DFT results

Cd3HgS2Se2 (space group Pmm2)
functional: PBE+D3(BJ)
cell volume per atom: 27.1 A^3/atom

B2 AlRu (space group Pm-3m, No. 221)
functional: SCAN
cell volume per atom: 13.0 A^3/atom
lab value: volume 13.39 Å³/atom (diffraction)

tetragonal TlInBi$_2$ (space group P4/mmm, No. 123)
functional: SevenNet-0 (machine-learned potential)
cell volume per atom: 31.5 A^3/atom

rhombohedral Ta$_2$Nb$_3$C$_5$ (space group R-3m, No. 166)
functional: PET-OMAD-S (machine-learned potential)
cell volume per atom: 11.0 A^3/atom

cubic Ag$_2$O
functional: PET-OMAD-S (machine-learned potential)
cell volume per atom: 17.4 A^3/atom
lab value: volume 17.50 Å³/atom (diffraction)

wurtzite GaSb (space group P63mc), -0.5% uniaxial strain along [0001]
functional: MACE-MPA-0+D3(BJ) (machine-learned potential)
cell volume per atom: 28.6 A^3/atom

cubic NiTa$_2$ (space group Fm-3m, No. 225)
functional: DFT-PBEsol
cell volume per atom: 16.9 A^3/atom
lab value: NiTa2 (I4/mcm): volume 15.55 Å³/atom (diffraction)

NbMnCoAl (space group F-43m)
functional: DFT-PBEsol
cell volume per atom: 12.8 A^3/atom

monoclinic Ti$_2$GeSi$_3$ (space group P2/c, No. 13), (001)-plane biaxial strain: +1%
functional: DFT-r2SCAN
cell volume per atom: 14.7 A^3/atom

BN (space group P-6m2), at 1 GPa
functional: GFN1-xTB (tight binding)
cell volume per atom: 8.7 A^3/atom
lab value: BN (F-43m) at ambient pressure: volume 5.91 Å³/atom (diffraction)

tetragonal LaYAu$_2$Bi$_4$ (space group P4mm, No. 99), +1% uniaxial deformation along [100]
functional: PET-OMat-S (machine-learned potential)
cell volume per atom: 27.7 A^3/atom

orthorhombic Pb$_2$RuTaO$_6$ (space group Pmm2, No. 25)
functional: rev-vdW-DF2
cell volume per atom: 13.0 A^3/atom

trigonal PtCu$_2$ (space group P-3m1, No. 164)
functional: PET-MAD-S 1.6 (machine-learned potential)
cell volume per atom: 13.0 A^3/atom

Nb2TiWO8 (space group Cm), at 3 GPa
functional: DFT-r2SCAN
remark: doubtful: the cells may differ in a second way, such as a distortion that only some of them made, so their differences needn't come from the stated change
cell volume per atom: 12.4 A^3/atom

tetragonal Sc$_2$O$_2$Se (space group I4/mmm, No. 139)
functional: DFT-PBEsol
cell volume per atom: 14.4 A^3/atom

trigonal TiCl$_2$ (space group P-3m1, No. 164)
functional: LDA+U
cell volume per atom: 18.1 A^3/atom

orthorhombic FeNiB$_2$ (space group Imma, No. 74)
functional: MACE-MPA-0 (machine-learned potential)
cell volume per atom: 7.9 A^3/atom

monoclinic Sc$_2$MgCdAl$_2$O$_8$ (space group Pm, No. 6)
functional: DFT-PBEsol
cell volume per atom: 11.3 A^3/atom

tetragonal V$_5$CrRu$_{10}$B$_4$ (space group P4/m, No. 83)
functional: DFT-PBE
cell volume per atom: 12.2 A^3/atom

K2NiF4-type Ba$_2$PbO$_4$
functional: MACE-MPA-0 (machine-learned potential)
cell volume per atom: 18.4 A^3/atom
lab value: volume 17.53 Å³/atom (diffraction)

monoclinic SnGe$_2$Si$_3$N$_8$ (space group C2/m, No. 12), +1.2% uniaxial deformation along [100]
functional: DFT-PBEsol
cell volume per atom: 9.7 A^3/atom

orthorhombic TiVO$_4$ (space group Cmmm, No. 65), -2% uniaxial deformation along [001]
functional: DFT-PBE
cell volume per atom: 10.3 A^3/atom

hawleyite (CdS), (110)-plane biaxial strain: +0.75%
functional: DFT-PBEsol
cell volume per atom: 25.0 A^3/atom
lab value: unstrained CdS (F-43m): volume 24.81 Å³/atom (diffraction)

hexagonal W$_4$MoN$_5$ (space group P-6m2, No. 187), (0001)-plane biaxial strain: -1.6%
functional: DFT-PBEsol
cell volume per atom: 9.9 A^3/atom